First-principles data

formula  space group  case  experimental value  theory  remark  average volume per atom [Å3/atom]
orthorhombic AlVFeO4  Imma  -  -  PBE+U  -  10.7
hexagonal TiMoSe4  P-6m2  -  -  PBE+D3(BJ)  -  20.3
tetragonal MoW3O12  P4/mmm  uniaxial [100] strain of -2%  -  PET-MAD-S 1.6 (machine-learned potential)  -  13.4
Cu  Fm-3m  at 7.5 GPa  Cu (Fm-3m) at ambient pressure: volume 11.81 Å³/atom (diffraction)  rSCAN  -  11.1
trigonal Mo2WTaN4  P3m1  uniaxial [0001] strain of +0.5%  -  DFT-PBEsol  -  10.1
RhSn  P213  -0.5% uniaxial strain along [110]  unstrained RhSn (P213): volume 16.90 Å³/atom (diffraction)  DFT-PBEsol  doubtful: the pseudopotential, basis or grid may have caused an error  17.8
WC-type VC  -  -  VC (Fm-3m): volume 9.14 Å³/atom (diffraction)  PBE+rVV10L  -  9.3
Ti4WC5  R-3m  -  -  SevenNet-0 (machine-learned potential)  -  10.2
monoclinic SnHfS2Se2  Pm  +0.8% biaxial strain parallel to (100)  -  PET-OMAD-S+D3(BJ) (machine-learned potential)  -  22.4
MnSb  F-43m  -  MnSb (P63/mmc): volume 21.26 Å³/atom (diffraction)  SevenNet-l3i5 (machine-learned potential)  -  29.7
hexagonal AlCuY  P-62m  -  -  PET-OMat-S (machine-learned potential)  -  19.1
monoclinic Al2FeBa2O6  C2/m  -  -  PBE+U  -  15.1
tetragonal NbZrC2  P4/mmm  -  -  DFT-PBE  -  12.0
monoclinic ScIn3Cu4O8  P2/m  -  -  MACE-MPA-0 (machine-learned potential)  -  14.1
orthorhombic GeSi7  Amm2  at a pressure of 1.5 GPa  -  DFT-PBEsol  -  20.0
Hg5Se4Te  I-4m2  -  -  DFT-PBEsol  -  30.0